{"formula": "Zr3Rh4", "sg": "R-3", "xc": "r2SCAN", "λ_e-ph": 0.84, "relative contribution of the three lowest phonon branches to λ [%]": 47, "superconducting transition temperature [K]": 3.1, "T_c^aniso [K]": 3.4, "T_c^McMillan [K]": 3.5, "superconducting transition temperature from the Allen–Dynes formula [K]": 3.7}
{"formula": "Ge3NiPr", "sg": "No. 65", "xc": "r2SCAN", "λ_e-ph": 0.43, "relative contribution of the three lowest phonon branches to λ [%]": 25, "critical temperature for superconductivity with the 4f electrons treated as nonmagnetic [K]": 0.42, "anisotropic superconducting T_c neglecting 4f magnetic moments [K]": 0.75, "McMillan T_c neglecting 4f magnetic moments [K]": 0.47, "superconducting T_c^AD with 4f magnetism ignored [K]": 0.48}
{"formula": "BaCuGeIn2", "sg": "No. 107", "xc": "r2SCAN", "λ_e-ph": 0.34, "relative contribution of the three lowest phonon branches to λ [%]": 25, "superconducting transition temperature [K]": 0.00, "T_c^aniso [K]": 0.00, "renormalized Sommerfeld coefficient γ_0(1 + λ_ep) [mJ/(K² mol of formula units)]": 4.7, "N(E_F) for both spins [per eV per atom]": 0.30}
{"formula": "InPtY", "sg": "No. 189", "xc": "PBEsol with spin–orbit coupling", "λ_e-ph": 0.51, "relative contribution of the three lowest phonon branches to λ [%]": 21, "superconducting transition temperature [K]": 1.0, "T_c^aniso [K]": 1.2, "T_c^McMillan [K]": 1.1, "superconducting transition temperature from the Allen–Dynes formula [K]": 1.2}
{"formula": "Y2AgS", "sg": "Cmcm", "xc": "r2SCAN", "λ_e-ph": 0.39, "relative contribution of the three lowest phonon branches to λ [%]": 32, "superconducting transition temperature [K]": 0.17, "T_c^aniso [K]": 0.20, "T_c^McMillan [K]": 0.21, "superconducting transition temperature from the Allen–Dynes formula [K]": 0.21}
{"formula": "B3V2", "sg": "No. 63", "xc": "r2SCAN", "λ_e-ph": 0.32, "relative contribution of the three lowest phonon branches to λ [%]": 21, "superconducting transition temperature [K]": 0.00, "T_c^aniso [K]": 0.17, "renormalized Sommerfeld coefficient γ_0(1 + λ_ep) [mJ/(K² mol of formula units)]": 6.2, "N(E_F) for both spins [per eV per atom]": 0.40}
{"formula": "LaNi2Si", "sg": "R-3m", "xc": "r2SCAN", "λ_e-ph": 0.36, "relative contribution of the three lowest phonon branches to λ [%]": 39, "superconducting transition temperature [K]": 0.00, "T_c^aniso [K]": 0.12, "renormalized Sommerfeld coefficient γ_0(1 + λ_ep) [mJ/(K² mol of formula units)]": 6.8, "N(E_F) for both spins [per eV per atom]": 0.53}
{"formula": "TbOsGa3", "sg": "Pm-3m", "xc": "r2SCAN", "λ_e-ph": 0.52, "relative contribution of the three lowest phonon branches to λ [%]": 14, "critical temperature for superconductivity with the 4f electrons treated as nonmagnetic [K]": 1.1, "anisotropic superconducting T_c neglecting 4f magnetic moments [K]": 1.3, "McMillan T_c neglecting 4f magnetic moments [K]": 1.3, "superconducting T_c^AD with 4f magnetism ignored [K]": 1.3}
{"formula": "BaLa2Te3", "sg": "No. 164", "xc": "PBEsol with spin–orbit coupling", "λ_e-ph": 0.28, "relative contribution of the three lowest phonon branches to λ [%]": 21, "superconducting transition temperature [K]": 0.00, "T_c^aniso [K]": 0.00, "renormalized Sommerfeld coefficient γ_0(1 + λ_ep) [mJ/(K² mol of formula units)]": 9.3, "N(E_F) for both spins [per eV per atom]": 0.51}
{"formula": "CsCl-type LaTl", "sg": "No. 221", "xc": "PBEsol with spin–orbit coupling", "λ_e-ph": 0.47, "relative contribution of the three lowest phonon branches to λ [%]": 73, "superconducting transition temperature [K]": 0.23, "T_c^aniso [K]": 0.41, "T_c^McMillan [K]": 0.30, "superconducting transition temperature from the Allen–Dynes formula [K]": 0.30}
{"formula": "AuBaGa", "sg": "No. 198", "xc": "PBEsol with spin–orbit coupling", "λ_e-ph": 0.20, "relative contribution of the three lowest phonon branches to λ [%]": 18, "superconducting transition temperature [K]": 0.00, "T_c^aniso [K]": 0.00, "renormalized Sommerfeld coefficient γ_0(1 + λ_ep) [mJ/(K² mol of formula units)]": 2.0, "N(E_F) for both spins [per eV per atom]": 0.24}
{"formula": "hcp rhenium", "sg": "No. 194", "xc": "r2SCAN", "λ_e-ph": 0.83, "relative contribution of the three lowest phonon branches to λ [%]": 62, "superconducting transition temperature [K]": 6.2, "T_c^aniso [K]": 6.9, "T_c^McMillan [K]": 6.5, "superconducting transition temperature from the Allen–Dynes formula [K]": 6.7, "lab value": "electron–phonon coupling constant = 0.46 (by McMillan's formula), superconducting temperature = 1.7 K (hexagonal)"}
{"formula": "CoFe7", "sg": "No. 166", "xc": "PBEsol", "λ_ep (minority spin)": 0.25, "transport e-ph coupling strength of minority-spin electrons": 0.26}
{"formula": "AlFe2", "sg": "No. 164", "xc": "PBEsol", "λ_ep (minority spin)": 0.43, "transport e-ph coupling strength of minority-spin electrons": 0.44}
{"formula": "PrZn3", "sg": "No. 62", "xc": "r2SCAN", "λ_e-ph": 0.82, "relative contribution of the three lowest phonon branches to λ [%]": 20, "critical temperature for superconductivity with the 4f electrons treated as nonmagnetic [K]": 4.2, "anisotropic superconducting T_c neglecting 4f magnetic moments [K]": 4.5, "McMillan T_c neglecting 4f magnetic moments [K]": 4.5, "superconducting T_c^AD with 4f magnetism ignored [K]": 4.7}
{"formula": "GeRh2SiY", "sg": "No. 107", "xc": "r2SCAN", "λ_e-ph": 0.38, "relative contribution of the three lowest phonon branches to λ [%]": 25, "superconducting transition temperature [K]": 0.22, "T_c^aniso [K]": 0.28, "T_c^McMillan [K]": 0.26, "superconducting transition temperature from the Allen–Dynes formula [K]": 0.26}
{"formula": "rock salt neptunium phosphide", "xc": "PBEsol", "λ_ep (minority spin)": 0.19, "transport e-ph coupling strength of minority-spin electrons": 0.20}
{"formula": "Fe4Pt", "sg": "I4/m", "xc": "PBEsol", "λ_ep (minority spin)": 0.42, "transport e-ph coupling strength of minority-spin electrons": 0.42}
{"formula": "Ni2SbZr", "sg": "No. 194", "xc": "PBEsol with spin–orbit coupling", "λ_e-ph": 0.43, "relative contribution of the three lowest phonon branches to λ [%]": 27, "superconducting transition temperature [K]": 0.51, "T_c^aniso [K]": 0.68, "T_c^McMillan [K]": 0.57, "superconducting transition temperature from the Allen–Dynes formula [K]": 0.58}
{"formula": "BaPtGe3", "sg": "I4mm", "xc": "PBEsol with spin–orbit coupling", "λ_e-ph": 0.35, "relative contribution of the three lowest phonon branches to λ [%]": 23, "superconducting transition temperature [K]": 0.00, "T_c^aniso [K]": 0.00, "renormalized Sommerfeld coefficient γ_0(1 + λ_ep) [mJ/(K² mol of formula units)]": 4.7, "N(E_F) for both spins [per eV per atom]": 0.30}
{"formula": "Nb3P", "sg": "No. 86", "xc": "PBEsol", "λ_e-ph": 0.52, "relative contribution of the three lowest phonon branches to λ [%]": 8, "superconducting transition temperature [K]": 1.8, "T_c^aniso [K]": 1.9, "T_c^McMillan [K]": 2.0, "superconducting transition temperature from the Allen–Dynes formula [K]": 2.1, "lab value": "superconducting temperature = 1.8 K (Ti3P type (tP32))"}
{"formula": "NbTa4W", "sg": "No. 123", "xc": "r2SCAN", "λ_e-ph": 0.78, "relative contribution of the three lowest phonon branches to λ [%]": 29, "superconducting transition temperature [K]": 5.3, "T_c^aniso [K]": 5.5, "T_c^McMillan [K]": 5.6, "superconducting transition temperature from the Allen–Dynes formula [K]": 5.8}
{"formula": "EuBe13", "sg": "Fm-3c", "xc": "PBEsol", "λ_ep (minority spin)": 0.23, "transport e-ph coupling strength of minority-spin electrons": 0.23}
{"formula": "YZn3Si", "sg": "I4mm", "xc": "r2SCAN", "λ_e-ph": 0.20, "relative contribution of the three lowest phonon branches to λ [%]": 34, "superconducting transition temperature [K]": 0.00, "T_c^aniso [K]": 0.00, "renormalized Sommerfeld coefficient γ_0(1 + λ_ep) [mJ/(K² mol of formula units)]": 2.5, "N(E_F) for both spins [per eV per atom]": 0.18}
{"formula": "high-temperature Ir2LaSi2", "xc": "PBEsol with spin–orbit coupling", "λ_e-ph": 0.50, "relative contribution of the three lowest phonon branches to λ [%]": 32, "superconducting transition temperature [K]": 1.0, "T_c^aniso [K]": 1.1, "T_c^McMillan [K]": 1.2, "superconducting transition temperature from the Allen–Dynes formula [K]": 1.2, "lab value": "superconducting temperature = 1.24 K (by heat capacity, on a polycrystal)"}
{"formula": "Al5Ba3", "sg": "No. 194", "xc": "r2SCAN", "λ_e-ph": 0.96, "relative contribution of the three lowest phonon branches to λ [%]": 13, "superconducting transition temperature [K]": 5.9, "T_c^aniso [K]": 7.0, "T_c^McMillan [K]": 6.3, "superconducting transition temperature from the Allen–Dynes formula [K]": 6.7}
{"formula": "A15 Nb3Pt", "sg": "Pm-3n", "xc": "r2SCAN", "λ_e-ph": 2.38, "relative contribution of the three lowest phonon branches to λ [%]": 38, "superconducting transition temperature [K]": 27, "T_c^aniso [K]": 25, "T_c^McMillan [K]": 22, "superconducting transition temperature from the Allen–Dynes formula [K]": 27, "lab value": "superconducting temperature = 10.9 K (argon arc-melted)"}
{"formula": "GeMgRh4Zn2", "sg": "No. 123", "xc": "r2SCAN", "λ_e-ph": 0.12, "relative contribution of the three lowest phonon branches to λ [%]": 28, "superconducting transition temperature [K]": 0.00, "T_c^aniso [K]": 0.00, "renormalized Sommerfeld coefficient γ_0(1 + λ_ep) [mJ/(K² mol of formula units)]": 6.0, "N(E_F) for both spins [per eV per atom]": 0.28}
{"formula": "BiIn2Te", "sg": "No. 166", "xc": "PBEsol with spin–orbit coupling", "λ_e-ph": 0.81, "relative contribution of the three lowest phonon branches to λ [%]": 45, "superconducting transition temperature [K]": 2.7, "T_c^aniso [K]": 2.7, "T_c^McMillan [K]": 2.9, "superconducting transition temperature from the Allen–Dynes formula [K]": 3.1}
{"formula": "Sr2PdPt3Al4", "sg": "P-4m2", "xc": "r2SCAN", "λ_e-ph": 0.44, "relative contribution of the three lowest phonon branches to λ [%]": 40, "superconducting transition temperature [K]": 0.31, "T_c^aniso [K]": 0.35, "T_c^McMillan [K]": 0.40, "superconducting transition temperature from the Allen–Dynes formula [K]": 0.40}
{"formula": "Ba2In3Zn", "sg": "No. 8", "xc": "r2SCAN", "λ_e-ph": 0.44, "relative contribution of the three lowest phonon branches to λ [%]": 27, "superconducting transition temperature [K]": 0.32, "T_c^aniso [K]": 0.33, "T_c^McMillan [K]": 0.36, "superconducting transition temperature from the Allen–Dynes formula [K]": 0.37}
{"formula": "B32 GaLi", "xc": "r2SCAN", "λ_e-ph": 0.22, "relative contribution of the three lowest phonon branches to λ [%]": 42, "superconducting transition temperature [K]": 0.00, "T_c^aniso [K]": 0.00, "renormalized Sommerfeld coefficient γ_0(1 + λ_ep) [mJ/(K² mol of formula units)]": 0.66, "N(E_F) for both spins [per eV per atom]": 0.11}